First-principles data

[LDA] rutile SnO2 (P42/mnm), +3% uniaxial strain along [001] (remark: without LO-TO splitting): maximum zone-center phonon frequency (no LO-TO splitting) = 740 1/cm; vs measured: unstrained SnO2 (P42/mnm): highest zone-centre phonon = 781 cm⁻¹ (Raman)
[PW91] Ga₂AlP₃ (P3m1): theoretical band gap Eg = 1.68 eV
[PBEsol] HgZnSSe (R3m), -1.5% biaxial strain in the (0001) plane: strain energy = 3.970 meV/atom, mean in-plane normal stress in the tension-positive convention = -1.612 GPa
[PBE] LaYNb₂O₈ (C2) (remark: doubtful: it includes the strain energy of another functional's geometry): formation energy = -3.17 eV atom⁻¹
[PBE] Cu (Fm-3m): polycrystalline transverse sound velocity = 2.444 km/s, elastic Debye temperature θD = 358.5 K; vs measured: transverse speed of sound = 2.298 km/s (298 K), Debye temperature = 315 K (fcc, 298 K)
[r2SCAN] TaWMoP3 (Cm): formation energy = -0.69 eV atom⁻¹
[MACE-MPA-0+D3(BJ) (machine-learned potential)] CsScHf₂O₆ (Amm2) (remark: without LO-TO splitting): maximum zone-center phonon frequency (no LO-TO splitting) = 768 1/cm
[PBE] Zn2HfSnO6 (R3): formation energy = -2.08 eV atom⁻¹